Crystal	Symmetry	System	measured	Theory	Result
Sc2Os	I4/mcm	-	-	r²SCAN	mass density 7.75 g/cm^3; E_compound − E_competing phases 62 meV atom⁻¹; cohesive energy per atom 5.77 eV/atom; DOS at the Fermi level 0.60 per eV per atom
LiSi2N3	Cmc21, no. 36	hydrogen in an interstitial position (H_{i})	-	r²SCAN	interstitial hydrogen binding energy -2.94 eV; relaxation volume Ω_rel of an interstitial hydrogen atom 2.6 Å3; net cell magnetic moment change ΔM for one added H atom 1 μB
indium(III) selenide	R3m, no. 160	-	-	r²SCAN+rVV10	rigidity modulus 16 GPa; elastic modulus (E) 41 GPa
(0 1 0)-oriented Cd5S5HCl surface	Pmn21, no. 31	-	-	HSE06, as a correction to r²SCAN+rVV10	IP (HSE06) 7.04 eV; EA (HSE06, most stable surface) 4.80 eV
V5Ta5K6O28	Cm, no. 8	-	-	HSE	computed band gap 3.43 eV
orthorhombic inverse perovskite Ca3GeO	Pnma, no. 62	-	volume = 21.12 Å³/atom (diffraction)	r²SCAN	V/N 20.9 Å³ per atom
Zr10Hf5YLiO30	P1, no. 1	-	-	r²SCAN	mass density 6.92 g/cm^3; E_compound − E_competing phases 91 meV atom⁻¹; cohesive energy per atom 7.38 eV/atom
TaCu2KS4	Ama2, no. 40	-	-	r²SCAN	bulk modulus K 24 GPa